DFT results

K2TeO3 (P321) was studied in r2SCAN, where its volume equals 20 Å³ per atom. As measured, K2TeO3 (P-3) has a volume of 20.11 Å³/atom (diffraction). Within LDA, RbIn4I5 (I4/m) is found to have a volume of 39 Å³ per atom. vanadium mononitride (I41md) was studied in optPBE-vdW, where its volume equals 9 Å³ per atom. In the lab, VN (Fm-3m) shows a volume of 8.79 Å³/atom (diffraction). Within PET-OMat-S (machine-learned potential), L12 CrPd3 (Pm-3m) (-1% uniaxial strain along [001]) is found to have a volume of 15 Å³ per atom. Ti2N2O (I4/mmm) was studied in TM, where its volume equals 14 Å³ per atom. Ta2Nb3Mn (R-3m) was studied in r2SCAN+rVV10, where its volume equals 17 Å³ per atom. niobium metal (Fddd) ((010) in-plane biaxial strain of +1.5%) was studied in GFN1-xTB (tight binding), where its volume equals 20 Å³ per atom. Measurements on unstrained Nb (Im-3m) find a volume of 18.56 Å³/atom (diffraction). CdZn3S3Te (P3m1) was studied in PBEsol, where its volume equals 23 Å³ per atom. Within MACE-MPA-0 (machine-learned potential), In3Al3Sb2As4 (P3m1) ((11-20) in-plane biaxial strain of -2%) is found to have a volume of 28 Å³ per atom. Within PET-OMAD-S (machine-learned potential), Sr2Zn4GaSnGe2 (Amm2) is found to have a volume of 21 Å³ per atom. Within r2SCAN, ZnVN2 (R-3m) is found to have a volume of 9 Å³ per atom. Within PBEsol, HgPb3S4 (P-43m) is found to have a volume of 32 Å³ per atom. BaLa2TiO6 (C2/m) was studied in HSE06, where its volume equals 15 Å³ per atom. Within MACE-MPA-0 (machine-learned potential), Co2PdSn4 (R-3m) ((0001) in-plane biaxial strain of +2.25%) is found to have a volume of 20 Å³ per atom. aluminum nitride (F-43m) (at 4 GPa) was studied in LDA, where its volume equals 10 Å³ per atom. In experiments on AlN (P63mc) at ambient pressure, the volume is 10.43 Å³/atom (diffraction). Within PBEsol, HgPb3STe3 (R3m) is found to have a volume of 39 Å³ per atom. tin(IV) sulfide (Fd-3m) (-3.6% [001] uniaxial strain) was studied in r2SCAN, where its volume equals 23 Å³ per atom. Ga3PNSb (Cm) was studied in r2SCAN, where its volume equals 20 Å³ per atom. Within PET-OMAD-S (machine-learned potential), InAl2BN4 (P-42m) (+3.6% uniaxial strain along [001]) is found to have a volume of 10 Å³ per atom. Within LDA, NbRhCu4 (F-43m) (at 6 GPa) is found to have a volume of 12 Å³ per atom. Within r2SCAN, rock-salt SnTe (Fm-3m) (+1% biaxial strain in the (111) plane) is found to have a volume of 33 Å³ per atom. Experiment gives unstrained SnTe (Fm-3m) a volume of 31.55 Å³/atom (diffraction). Al2BP2As (P3m1) ((10-10) in-plane biaxial strain of -1.5%) was studied in rMS-RPBEl, where its volume equals 18 Å³ per atom. Ga (Cmcm) was studied in CHGNet 0.3.0 (machine-learned potential) (remark: doubtful: it relaxed to a cell whose proportions differ from the given one's by over 8%), where its volume equals 20 Å³ per atom. Experiment gives it a volume of 18.68 Å³/atom (257 K, diffraction). Within PET-OMat-S (machine-learned potential), InGa5P6 (Pmm2) is found to have a volume of 22 Å³ per atom.